formula & space group & system & theory & remark & result & observed \\
\hline
CuRh2S4 & I4_1/amd & - & PBE & - & cell length a 6.977 Å; c-axis lattice parameter 9.867 Å & - \\
Al3Ni & R-3m & (11-20) surface, t_film = 7.1 Å & PBEsol & - & surface energy γ 1.44 J/m² & - \\
Zn3SSe2 & P3m1 & (11-20) surface, 6.0 Å film & LDA & - & ionization energy 6.12 eV & - \\
w-InN & - & (10-10) surface, t_film = 6.1 Å & PET-OMat-S (machine-learned potential) & - & surface energy γ 1.11 J/m² & - \\
ordered Hf0.75Zr0.25N & P4/mmm & point defect C_N (next to 2 Hf and 4 Zr), 1 in every 16 substituted & r2SCAN & - & mean density of states in a window of roughly ±0.4 eV centred on EF 0.290 states/eV per atom & - \\
anosovite-type N5Ta3 & - & (001) surface, t_film = 5.2 Å & LDA & - & ionization energy 5.62 eV & N5Ta3 (orthorhombic, Cmcm): ionisation energy 6.2 eV (nanostructure, UPS) \\
Al6TaTi & C2/m & - & PBE & - & mean density of states in a window of roughly ±0.2 eV centred on EF 0.312 states/eV per atom & - \\
BiO3Ru & R3c & - & RPBE & doubtful & mean density of states in a window of roughly ±0.4 eV centred on EF 0.623 states/eV per atom & - \\
B3Ir2 & C2/m & (100) surface, t_film = 10.5 Å & PBE & - & surface energy γ 1.31 J/m² & - \\
BaO3Se & P2_1/m & (100) surface, t_film = 8.9 Å & r2SCAN & - & conduction band minimum below the vacuum level 0.80 eV & - \\
AlKMo2O8 & P-3m1 & (10-10) surface, t_film = 4.9 Å & PBE & - & conduction band minimum below the vacuum level 5.82 eV & - \\
Hg3Zn3Se3Te2S & P31m & Ga substituting for Zn, 1 in 9 & r2SCAN & - & cell length a 7.383 Å; c-axis lattice parameter 7.007 Å; doped-site bond distance d_avg, averaged over the 4 nearest neighbours 2.598 Å; lattice volume change on a per-atom basis 1.156 % & - \\
Nb3Ag & P2/m & neutral Ag-on-Nb antisite (site 1 of 2), 32-atom cell & PBEsol & - & mean density of states in a window of roughly ±0.4 eV centred on EF 0.824 states/eV per atom & - \\
galena (PbS) & Fm-3m & (001) surface, 12.1 Å film & HSE06@PBE & - & calculated direct band gap 1.822 eV & bulk PbS (rocksalt, Fm-3m): smallest direct gap 0.41 eV (300 K) \\
AlBN2 & R3m & (11-20) surface, t_film = 7.1 Å & rSCAN & - & conduction band minimum below the vacuum level 2.52 eV & - \\
2H-Se2W & - & point defect V_W^{0}, W-rich limit, 24-atom supercell & r2SCAN+rVV10 & - & E_f 5.04 eV & - \\
AuCd-type MoPt & - & (001) surface, t_film = 9.8 Å & PBEsol & - & mean density of states in a window of roughly ±0.2 eV centred on EF 0.949 states/eV per atom & - \\
ordered Si0.5Sn0.5 & R-3m & (0001) surface, 20.6-Å-thick slab passivated with hydrogen & LDA & - & conduction band minimum below the vacuum level 4.13 eV & - \\
NbMn & Cmmm & - & PBEsol & - & cell length a 3.105 Å; unit cell dimension b 4.444 Å; c-axis lattice parameter 4.067 Å; density 8.750 g/cc; average distance from each atom to its closest neighbor 2.558 Å; shortest interatomic distance 2.558 Å & - \\
zinc blende AsGa & - & point defect Si_As, 25% Si-doped & r2SCAN & - & cell length a 5.653 Å; doped-site bond distance d_avg, averaged over the 4 nearest neighbours 2.402 Å & - \\
SnSTe & P3m1 & - & PBE+D3(BJ) & - & mean density of states in a window of roughly ±0.2 eV centred on EF 0.319 states/eV per atom & - \\
Co2IrNi & - & (100) slab, thickness ≈ 10 Å, indexed as {100} in the underlying tetragonal cell, Rh substituted for the outermost Co & r2SCAN & - & mean density of states in a window of roughly ±0.2 eV centred on EF 0.993 states/eV per atom; electron spin polarization in an energy window around EF -39.35 %; maximum site-projected spin moment 2.067 μB & - \\
AlBP2 & P-4m2 & - & PBEsol & - & density 2.639 g/cc; average distance from each atom to its closest neighbor 2.110 Å; average nearest-neighbor distance around B (CN = 4) 2.043 Å; average nearest-neighbor distance around Al (CN = 4) 2.312 Å & - \\
MoTa & - & (100) slab, thickness ~10 Å, W replacing the outermost Ta atoms & LDA (VWN) & - & mean density of states in a window of roughly ±0.2 eV centred on EF 1.587 states/eV per atom & - \\